With SevenNet-l3i5 (machine-learned potential), we obtain for Cu$_{2}$ClBr (space group #156) a V/N of 21.4 Å3/atom.
Calculations on CaZrGe2Si2 (space group Imm2) with PBE yield a V/N of 20.4 Å3/atom.
Calculations on wurtzite AlN (space group P63mc) with RPBE yield a V/N of 10.7 Å3/atom. Measurements on AlN (P63mc) find a volume of 10.43 Å³/atom (diffraction).
Calculations on yttrium orthoaluminate (space group #167) (at 4 GPa) with MACE-MPA-0 (machine-learned potential) yield a V/N of 10.2 Å3/atom. When YAlO3 (P63/mmc) at ambient pressure is measured, the volume is 12.34 Å³/atom (diffraction).
Calculations on TiW4Ru5 (space group P4/mmm) with PBEsol yield a V/N of 14.5 Å3/atom.
With PBEsol, we obtain for 39R-silicon carbide (space group #160) (under biaxial strain of +3% in the (11$\bar{2}$0) plane) a V/N of 10.9 Å3/atom. Experimentally, unstrained SiC (P3m1) has a volume of 10.34 Å³/atom (diffraction).
Calculations on Fe$_{2}$PtPd (space group #123) (under biaxial strain of -3% in the (100) plane) with PBEsol yield a V/N of 12.9 Å3/atom.
Calculations on tungsten diphosphide (space group #194) with PBE yield a V/N of 16.8 Å3/atom. Measurements on WP2 (Cmc21) find a volume of 14.64 Å³/atom (diffraction).